Calculated properties

According to PBEsol, AlTaO4 (P-421m) has a volume of 10.6 Å³ per atom. Experiment gives AlTaO4 (C2/m) a volume of 11.73 Å³/atom (diffraction).
At the PBE level, rutile TiO₂ (ε_[001] = -2.4%, uniaxial) shows a mean transverse strain of 0.819 %.
According to PET-MAD-S 1.6 (machine-learned potential), alpha-PbO2-type SnO₂ ((010) biaxial strain, ε = -2%) has a volume of 11.6 Å³ per atom. Experimentally, unstrained SnO2 (P42/mnm) has a volume of 11.92 Å³/atom (diffraction).
According to AM05, RuAl2Co (Fm-3m) (at 15 GPa) has a density of states within about 0.2 eV of the Fermi level of 0.485 states/eV per atom and a mean Fermi velocity of 4.882 10⁵ m/s.
At the PBEsol level, cubic perovskite SrZrO₃ (at 1.5 gigapascals) shows a calculated smallest direct gap of 3.566 eV.
According to PBE, SrC₂-II (ε_[001] = -2%, uniaxial) has a calculated band gap of 2.23 eV.
According to PBE, ScGa₂AlO₆ (R3) has a lowest optical phonon at the zone centre (negative if imaginary) of 171.3 cm⁻¹.
At the GFN1-xTB (tight binding) level, ordered Ge₀.₂Si₀.₈C (I-4m2) (ε_[110] = +1.2%, uniaxial) shows a mean electron effective mass of 0.42 electron masses.
According to PBEsol, LuNi2B2C (I4/mmm) has a formation energy of -0.54 eV per atom.
At the LDA level, Pb₂CdSe₃ (P-3m1) shows a formation energy of -0.49 eV per atom.
At the PBE+D3(BJ) level, SnAl2 (P-3m1) shows a formation energy of 0.16 eV per atom.
At the LDA level, ordered Cd₀.₅Zn₀.₅Se₀.₅Te₀.₅ (R3m) (remark: without LO-TO splitting) shows a highest zone-center phonon frequency of 218 cm⁻¹.
At the Stillinger-Weber (force field) level, ordered Hg₀.₅Cd₀.₅Se (P3m1) (strained +1.5% in shear between [1-100] and [0001]) shows an energy relative to the unstrained cell of 0.439 meV/atom and a shear stress of 0.333 GPa.
At the MEAM (force field) level, MnFeNi₂ (P4mm) shows a volume of 11.6 Å³ per atom.
According to PET-OMAD-S (machine-learned potential), Ge7Si5 (P3m1) (-3% biaxial strain in the (10-10) plane) has a volume of 20.6 Å³ per atom.
According to PBE, Zr₂CN (P4/mmm) has a density of states within about 0.2 eV of the Fermi level of 0.255 states/eV per atom and a mean Fermi velocity of 7.973 10⁵ m/s.
According to PBEsol, Hf₂ZrVO₈ (C2/m) has a net magnetic moment of 0.08 μB per atom.
At the r2SCAN+D3(BJ) level, cubic RuO₄ (at 2 gigapascals) shows a lattice constant a of 8.100 Å, a density of 4.126 g/cm³, a mean distance to the nearest neighbour of 1.687 Å, a shortest distance from O to its first shell of neighbours of 1.687 Å, a longest distance from O to its first shell of neighbours of 1.687 Å and a change in volume of -8.523 %. Experimentally, RuO4 (monoclinic, C2/c) at ambient pressure has a density of 3.29 g/cm³ (relative density).
According to LDA, ordered Sn₀.₅Ge₀.₅F₄ (C2/m) (ε_[010] = +2%, uniaxial) has an energy relative to the unstrained cell of 4.102 meV/atom and a uniaxial stress, positive in tension of 5.573 GPa.
At the rev-vdW-DF2 level, PbSi₃C₃Sn (P3m1) shows a formation energy of -0.02 eV per atom.
At the PBEsol level, CrWMo₂O₁₂ (Imm2) (remark: doubtful) shows a hole mass (harmonic mean over directions) of 0.644 m_e.
According to PBE+D3(BJ), Na₂Bi₂O₃Se (Imm2) (remark: doubtful) has a mean electron effective mass of 0.58 electron masses.
According to PBE, FeSe (P6₃mc) (remark: not the ground state) has a net magnetic moment of 1.77 μB per atom.
At the MS2 level, Tl₂MnGeTe₄ (I-42m) shows a net magnetic moment of 0.00 μB per atom.